Calculated properties

r²SCAN predicts that Al1 Ir1 Zn2 (space group #119) has a mass per unit volume of 10.58 g cm⁻³, an average nearest-neighbour interatomic distance of 2.666 Å, a unit-cell parameter a of 3.770 Å, a lattice parameter c of 7.727 Å and a mean Al-site bond distance (CN = 12) of 2.688 Å.

PET-OMAD-S (machine-learned potential) gives Ag1 La5 S8 (space group #216) a formation energy from the elements of -1.71 eV per atom.

PBEsol gives Al4 Hf1 Ti1 (space group #216) a lowest optical phonon frequency at Γ (imaginary shown as negative) of 136.7 cm^-1.

Experiment gives unstrained In (I4/mmm) a band gap of 0 eV (a metal, no gap). r2SCAN+SOC gives In (space group #139) (+1.5% (100) biaxial strain) a calculated band gap Eg of 0.00 eV.

PET-OMat-S (machine-learned potential) gives As5 In7 Sb2 (space group #119) a bulk modulus B of 44 GPa.

PBEsol gives Na3Sc2AlSb3H3 (space group R3) a formation energy from the elements of -0.33 eV per atom.

r2SCAN+D3(BJ) gives Hg1 Mg3 S3 Se1 (space group #160) an electron band mass of 0.22 m0.

HSE06 gives O6 Ra2 Te1 Zn1 (space group #225) a calculated band gap Eg of 2.38 eV.

As measured, C1 Ga1 Mn3 (Pm-3m) has a volume of 11.83 Å³/atom (diffraction). r²SCAN gives C1 Ga1 Mn3 (space group #221) a volume per atom of 12.5 Å3/atom.

vdW-DF3-opt2 predicts that Mg1 S1 Se4 Zn4 (space group #119) (under uniaxial strain of -1% in the [001] direction) has a volume per atom of 22.7 Å3/atom.

r2SCAN+rVV10 predicts that MgScHf (space group P4/nmm) has a formation energy from the elements of -0.02 eV per atom.

r²SCAN gives Ca1 Ga2 Se4 (space group #111) (remark: without LO-TO splitting) a highest phonon wavenumber at q = 0 (without LO–TO splitting) of 279 cm^-1.

HSE06 gives Cd1 Hg1 S4 Zn2 (space group #160) (under uniaxial strain of -1.5% in the [11-20] direction) a lowest optical phonon frequency at Γ (imaginary shown as negative) of 29.39 cm^-1.

vdW-DF-cx gives Ca1 F6 Na1 Sc1 (space group #143) (remark: doubtful) a harmonic mean of the directional hole effective masses of 4.839 m0.

HSE06 gives Ag2 Al2 S1 Se2 Te1 (space group #1) (at 4 GPa) a calculated band gap Eg of 2.41 eV.

Experimentally, CuAlS2 (I-42d) has a band gap of 3.49 eV (chalcopyrite). HSE06 gives chalcopyrite CuAlS2 a calculated smallest valence-to-conduction band gap at the same k-point of 3.210 eV.

N12 gives InGaV2O8 (space group C2/m) a volume per atom of 12.5 Å3/atom.

PET-OMAD-S (machine-learned potential) gives In2AlGaAs2Sb2 (space group Pm) (+3% biaxial strain in the (001) plane) a strain energy of 15.17 meV atom⁻¹ and an average of the two in-plane principal stresses (tension taken as positive) of 2.778 GPa.

PBEsol predicts that Ca1 Cu1 Ge2 Mn1 (space group #119) has an elastic stiffness constant C13 of 62.00 GPa, an elastic stiffness constant C33 of 148.0 GPa, an elastic stiffness constant C44 of 50.69 GPa, a largest atomic spin magnetic moment of 2.934 μ_B, a νH of 0.262 and a polycrystalline P-wave velocity of 4.931 km s⁻¹.

Measurements on LuSi (Cmcm) find a band gap of 0 eV (metallic, no gap). HSE12s+SOC gives LuSi (space group Cmcm) a calculated band gap Eg of 0.00 eV.

PBEsol predicts that Hf1 Li2 Na2 Te4 (space group #21) has a volume per atom of 52.4 Å3/atom.

r²SCAN gives Al3 C2 N1 Ti6 (space group #8) (-1.2% (010) biaxial strain) (remark: without LO-TO splitting) a highest phonon wavenumber at q = 0 (without LO–TO splitting) of 705 cm^-1.

PBEsol gives LiAu2ZnAl (space group P3m1) an electron-phonon resistivity at 300 K of 9.8 μΩ-cm.

r²SCAN gives Sr2PtZn (space group R3m) an in-plane ρλ product of 19.89 10⁻¹⁶ Ω m² and a ρλ along the c-axis of 22.39 10⁻¹⁶ Ω m².